{"compound": "Sr2BaCl6", "space_group": "No. 164", "method": "r2SCAN+rVV10", "average volume per atom [Å³/atom]": 29.4}
{"compound": "NbScLaNaO6", "space_group": "No. 12", "method": "DFT-r2SCAN", "average volume per atom [Å³/atom]": 12.8}
{"compound": "LaSbOSe2", "space_group": "P21/c", "method": "DFT-r2SCAN", "ρ [g cm⁻³]": 5.67, "formation energy with respect to competing phases [meV per atom]": -32, "cohesive energy per atom [eV per atom]": 4.75}
{"compound": "double perovskite CaBa2TeO6", "method": "DFT-HSE06", "net magnetization [Bohr magnetons per atom]": 0.00}
{"compound": "SnCdTl2Se4", "space_group": "No. 121", "method": "DFT-r2SCAN", "calculated band gap [eV]": 1.05, "experiment": "band gap = 1.39 eV (optical)"}
{"compound": "PdNa2Br5", "space_group": "No. 2", "system": "gap: HSE06, wavelength: 589, thickness: 500", "method": "r2SCAN+rVV10 with independent particles and HSE06's gap, at long wavelengths", "n(0) (IPA)": 2.97, "static birefringence Δn (IPA)": 1.733}
{"compound": "Fe2CsO4", "space_group": "No. 190", "method": "DFT-r2SCAN", "maximum local magnetic moment [Bohr magnetons]": 3.12, "saturation magnetisation μ_0M_s [T]": 0.00, "energy of the lowest non-ferromagnetic order relative to the ferromagnetic state [meV per magnetic atom]": -319}
{"compound": "CuFe5S8", "space_group": "C2", "method": "DFT-r2SCAN", "net magnetization [Bohr magnetons per atom]": 0.36}
{"compound": "Na2FeO3", "space_group": "Cmc21", "method": "r2SCAN+U", "maximum local magnetic moment [Bohr magnetons]": 3.13, "saturation magnetisation μ_0M_s [T]": 0.00, "energy of the lowest non-ferromagnetic order relative to the ferromagnetic state [meV per magnetic atom]": -101}
{"compound": "NaAs2O3Cl", "space_group": "P6mm", "method": "r2SCAN+rVV10", "net magnetization [Bohr magnetons per atom]": 0.00}
{"compound": "4H-SrMnO3", "space_group": "P63/mmc", "method": "DFT-r2SCAN", "maximum local magnetic moment [Bohr magnetons]": 2.38, "saturation magnetisation μ_0M_s [T]": 0.00, "energy of the lowest non-ferromagnetic order relative to the ferromagnetic state [meV per magnetic atom]": -105, "experiment": "SrMnO3 (Pm-3m): ordered moment = 2.6 μB (for Mn, 77 K, neutron diffraction)"}
{"compound": "Hf2SnO6", "space_group": "P42/mnm", "method": "DFT-HSE06", "calculated smallest valence-to-conduction band separation at the same k-point [eV]": 4.69}
{"compound": "RbCsTeO3", "space_group": "No. 173", "method": "DFT-PBE", "average volume per atom [Å³/atom]": 26.0}
{"compound": "Ta2InSrO6", "space_group": "No. 225", "method": "DFT-r2SCAN", "ΔE_f [eV per atom]": -2.75}
{"compound": "lithium fluoroborate", "space_group": "No. 85", "method": "r2SCAN+rVV10", "net magnetization [Bohr magnetons per atom]": 0.00}
{"compound": "CoFe3As4", "space_group": "No. 11", "method": "DFT-r2SCAN", "average volume per atom [Å³/atom]": 13.7}
{"compound": "Pd2MnSc", "space_group": "No. 131", "method": "DFT-r2SCAN", "ΔE_f [eV per atom]": -0.69}
{"compound": "RuTa4C3", "space_group": "No. 156", "method": "DFT-r2SCAN", "net magnetization [Bohr magnetons per atom]": 0.00}
{"compound": "TiCa2O4 (1 0 1) surface", "space_group": "No. 14", "method": "DFT-r2SCAN", "γ_surf [J m⁻²]": 0.87}
{"compound": "RbCuMnF6", "space_group": "P-4m2", "method": "r2SCAN+U", "net magnetization [Bohr magnetons per atom]": 0.33}
{"compound": "magnesium sulphate", "space_group": "No. 141", "method": "DFT-HSE06", "net magnetization [Bohr magnetons per atom]": 0.00}
{"compound": "SrMg2CrN4", "space_group": "I-42m", "method": "DFT-r2SCAN", "ΔE_f [eV per atom]": -0.88}
{"compound": "NiCo3Hf2Si4", "space_group": "No. 115", "system": "no spin", "method": "DFT-r2SCAN", "K_0 [GPa]": 202}
{"compound": "MnCs2Se2", "space_group": "No. 72", "method": "DFT-PBE", "ρ [g cm⁻³]": 4.27, "formation energy with respect to competing phases [meV per atom]": -38, "cohesive energy per atom [eV per atom]": 3.09}